DFT results

CuHg2GaTe3S [Cm] was studied in HSE06, where its V/N equals 28.9 Å3/atom.

Within HISS, Zr3NiO [Cmcm, no. 63] is found to have a V/N of 15.9 Å3/atom.

LuIr [P63/mmc, no. 194] (uniaxial strain ∥ [0001]: +2.4%, transverse dimensions constant) was studied in AM05, where its N(E) within ~0.2 eV of E_F equals 0.972 states/eV per atom, its mean carrier speed at the Fermi energy equals 3.455 10⁵ m/s, its strain energy E_s equals 8.202 meV atom⁻¹ and its uniaxial stress σ (positive in tension) equals 4.950 GPa.

Nb2Mo4CuPt [Pmmm, no. 47] was studied in LDA, where its N(E) within ~0.2 eV of E_F equals 1.095 states/eV per atom.

Within HSE06, Sr2Cu2MgO2Se2 [I4/mmm, no. 139] is found to have a lowest q = 0 optical phonon frequency ν_opt (minus sign if imaginary) of 61.67 cm^-1.

ZnMoN2 [P63/mmc, no. 194] (+1% (0001) biaxial strain) was studied in r2SCAN, where its unit cell dimension a equals 2.938 Å, its lattice constant c equals 10.66 Å, its ρ_calc equals 7.889 g cm⁻³, its ⟨d_NN⟩ equals 2.143 Å, its shortest center-to-vertex distance in the Mo coordination polyhedron equals 2.129 Å and its distance from molybdenum to the furthest atom in its first coordination sphere equals 2.129 Å.

Within LDA (VWN), Nb3Ru4Cu [I4/mmm, no. 139] is found to have a N(E) within ~0.2 eV of E_F of 0.369 states/eV per atom.

tetragonal YOF [P4/nmm] was studied in r2SCAN, where its ε(0) equals 13.6.

CuBS2 [I-42d] (+1% uniaxial strain along [110]) was studied in LDA, where its V/N equals 13.5 Å3/atom.

GeSiC2 [R3m, no. 160] was studied in r2SCAN, where its unit cell dimension a equals 3.153 Å, its lattice constant c equals 16.17 Å, its ρ_calc equals 4.463 g cm⁻³, its ⟨d_NN⟩ equals 1.774 Å, its shortest center-to-vertex distance in the Si coordination polyhedron equals 1.928 Å and its distance from silicon to the furthest atom in its first coordination sphere equals 1.928 Å.

Ti2Se [P63/mmc, no. 194] ((0001) biaxial strain, ε_∥ = -3.6%, ε_⊥ = 0) was studied in r2SCAN, where its ⟨d_NN⟩ equals 2.550 Å, its shortest center-to-vertex distance in the Ti coordination polyhedron equals 2.550 Å and its distance from titanium to the furthest atom in its first coordination sphere equals 2.767 Å.

NbRhCo2 [P4/mmm] was studied in PET-OMAD-S (machine-learned potential), where its V/N equals 12.5 Å3/atom.

Within r2SCAN, In5AlAs6 [P3m1, no. 156] (uniaxial [1-100] strain of -1.5%) is found to have an average strain perpendicular to the loading direction of 0.403 %.

Within r2SCAN, Ga4N2AsSb [Pmm2] is found to have a formation energy from the elements of -0.06 eV/atom.

Ti2FeIr2PdAl2 [P-4m2, no. 115] was studied in AM05 (remark: doubtful: it includes the strain energy of another functional's geometry), where its formation energy from the elements equals -0.82 eV/atom.

HfNbTi2N4 [Cmmm, no. 65] was studied in PBEsol, where its formation energy from the elements equals -1.71 eV/atom.

Ra2TlTaO6 [Fm-3m, no. 225] was studied in r2SCAN, where its lowest q = 0 optical phonon frequency ν_opt (minus sign if imaginary) equals 86.49 cm^-1, its mean electronic dielectric constant ε_∞ equals 5.014, its polarization-averaged long-wavelength refractive index equals 2.239 and its birefringence (n_e − n_o) equals 0.000.

Within HSE06, HfTa2S4Se2 [P-3m1, no. 164] is found to have a calculated E_gap of 0.00 eV.

Ca2PtSe [P4/mmm, no. 123] was studied in GLLB-SC, where its m_e* equals 0.22 m₀.

YGa2AlN4 [Pmm2, no. 25] (using the ScGa2AlN4 cell parameters) was studied in r2SCAN, where its lowest q = 0 optical phonon frequency ν_opt (minus sign if imaginary) equals 106.3 cm^-1, its mean electronic dielectric constant ε_∞ equals 5.659 and its polarization-averaged long-wavelength refractive index equals 2.379.

Within r2SCAN+rVV10, SnMgSe2 [P63mc, no. 186] (remark: without LO-TO splitting) is found to have a highest optical phonon frequency at Γ of 306 cm^-1.

Within r2SCAN, CoBiS [Pmn21, no. 31] is found to have a N(E) within ~0.2 eV of E_F of 0.285 states/eV per atom.

Within HSE06, LaAgGa2Al [I-4m2, no. 119] is found to have a K_0 of 81 GPa.

AuSn2 [Fm-3m] was studied in PBEsol, where its N(E) within ~0.2 eV of E_F equals 0.542 states/eV per atom.

Al4NP2Bi [P-4m2, no. 115] was studied in BEEF-vdW, where its N(E) within ~0.2 eV of E_F equals 0.160 states/eV per atom.

Sc2AsTe [P63/mmc] (-2% biaxial strain in the (0001) plane) was studied in r2SCAN+D3(BJ)-ATM, where its N(E) within ~0.2 eV of E_F equals 0.502 states/eV per atom, its strain energy E_s equals 8.272 meV atom⁻¹ and its mean biaxial stress (tension positive) equals -3.052 GPa.

Within HSE06, Cd3Zn3S4Te2 [P3m1, no. 156] is found to have a calculated min. direct gap of 1.309 eV and a hole conductivity effective mass (directional harmonic mean) of 0.320 m₀.

Within TASK, Ag4TeS7 [P1, no. 1] is found to have a calculated min. direct gap of 2.031 eV.

Within r2SCAN-L, Hf2Ru [P-3m1] is found to have a formation energy from the elements of -0.32 eV/atom.

Within PBEsol, HfZrCu4 [F-43m, no. 216] is found to have a Poisson's ratio (Voigt–Reuss–Hill average) of 0.362, an aggregate compressional wave velocity V_P of 4.528 km s⁻¹, a polycrystalline shear wave velocity of 2.106 km s⁻¹ and a Debye temperature (elastic) of 290.2 K.

Y6WO12 [R-3, no. 148] (+1.5% (11-20) biaxial strain) was studied in HISS+SOC, where its calculated min. direct gap equals 5.245 eV.

Within PET-OMat-S (machine-learned potential), cobalt distannide [I4/mcm, no. 140] (uniaxial [100] strain of +1.2%) is found to have a V/N of 18.7 Å3/atom. Measurements on unstrained CoSn2 (I4/mcm) find a volume of 18.42 Å³/atom (diffraction).